compound & space group & system & method & remark & volume [Å3/atom] & measured \\
\hline
Y4AsP2Te & Cmmm & - & MS0 & - & 24.9 & - \\
Co2Si & Fm-3m & - & LDA & - & 11.5 & Co2Si (Pnma): volume = 10.89 Å³/atom (diffraction) \\
InSb$_2$ScSe$_2$Te$_4$ & Pm, no. 6 & - & r2SCAN+D3(BJ) & - & 29.7 & - \\
K2NiF4-type Ca2SiO4 & I4/mmm & +2% biaxial strain in the (100) plane & rev-vdW-DF2 & - & 11.1 & unstrained Ca2SiO4 (P21/c): volume = 12.38 Å³/atom (diffraction) \\
MgSc2Zr & P4/mmm & - & PET-MAD-S 1.6 (machine-learned potential) & - & 24.0 & - \\
Ag$_2$Cl$_4$CsTl & P2/m, no. 10 & - & LDA & doubtful: it relaxed to a cell whose proportions differ from the given one's by over 8% & 25.1 & - \\
AlNb$_2$ & I4/mmm, no. 139 & - & r2SCAN-L & - & 17.4 & - \\
CaCo$_2$La$_2$ & P2/m, no. 10 & - & PBEsol & - & 24.8 & - \\
CaGeHfO$_5$ & C2/c, no. 15 & - & r2SCAN & - & 13.3 & - \\
GePd$_5$ & C2/m, no. 12 & - & r2SCAN & - & 14.9 & - \\
C$_4$GePb$_5$ & I-4m2, no. 119 & (001) plane strained biaxially by +1% & HSE06 & - & 21.0 & - \\
ordered In$_{0.75}$Ga$_{0.25}$Se$_{0.5}$S$_{0.5}$ & R3m, no. 160 & - & rev-vdW-DF2 & - & 26.9 & - \\